Calculated properties

Formula; Symmetry; System; Method; Remark; Result; observed
Th3P4-type trihafnium tetranitride; -; ε_[110] = +1.5%, uniaxial; DFT-HSE06; without LO-TO splitting; highest zone-center phonon 706 cm-1; -
CaAu2InS4; I-42m; -; DFT-PBEsol; -; lowest optical phonon at the zone centre (negative if imaginary) -27.62 cm⁻¹; -
ordered Si0.5Ge0.125Sn0.375; R3m, #160; -; PET-OMAD-S (machine-learned potential); -; "elastic constant C44 14.42 GPa; Poisson's ratio (Hill average) 0.343; Vickers hardness (empirical estimate) 3.187 GPa; longitudinal speed of sound in a polycrystal 4.450 km/s; transverse speed of sound in a polycrystal 2.178 km/s; elastic Debye temperature 248.3 K"; -
NaAgPo; P4/nmm, #129; -; PBEsol+D3(BJ)-ATM+SOC; -; bulk modulus 34 GPa; -
LiYAuIn; F-43m, #216; -; DFT-r2SCAN; -; calculated band gap 0.17 eV; -
In4BAs4Sb; R3m; -; DFT-HSE06; -; formation energy -0.13 eV/atom; -
ZnCd2HgS4; P-42m, #111; -; DFT-HSE06; -; calculated band gap 1.78 eV; -
ReMn2Ga; Fm-3m, #225; -; DFT-r2SCAN; doubtful: the cells may be in different spin or electronic states, so their differences needn't come from the stated change; "density of states within about 0.2 eV of the Fermi level 0.518 states/eV per atom; mean Fermi velocity 2.709 10⁵ m/s"; -
CoNiGeSi3; R3m, #160; +1.6% axial strain along [0001] at fixed cross-section; SevenNet-l3i5 (machine-learned potential); without LO-TO splitting; highest zone-center phonon 342 cm-1; -
InB4P5; R3m, #160; -; AM05; -; density of states within about 0.2 eV of the Fermi level 0.193 states/eV per atom; -
Y2GaAlC; P4/mmm, #123; -; WC; -; density of states within about 0.2 eV of the Fermi level 0.258 states/eV per atom; -
Sr2LaSbO6; C2/m, #12; -; MACE-MPA-0 (machine-learned potential); -; lowest optical phonon at the zone centre (negative if imaginary) 63.24 cm⁻¹; -
TaRhPt2; P4/mmm, #123; -; DFT-PBEsol; -; bulk modulus 297 GPa; -
GaAlNSb; P3m1, #156; -; DFT-r2SCAN; -; "density 5.336 g/cm³; mean distance to the nearest neighbour 2.240 Å; lattice constant a 3.125 Å; lattice constant c 17.11 Å; mean distance from the Sb site to its 4 nearest neighbours 3.038 Å"; -
GeSi3; Cm; -; PET-MAD-S 1.6 (machine-learned potential); without LO-TO splitting; highest zone-center phonon 495 cm-1; Si0.75Ge0.25 (diamond-type random alloy, Fd-3m): highest zone-centre phonon = 502 cm⁻¹ (film, 300 K, Raman scattering)
TiSnS2Se2; Pm, #6; pressure: 6 GPa; r²SCAN+D3(BJ); -; lowest optical phonon at the zone centre (negative if imaginary) 54.62 cm⁻¹; -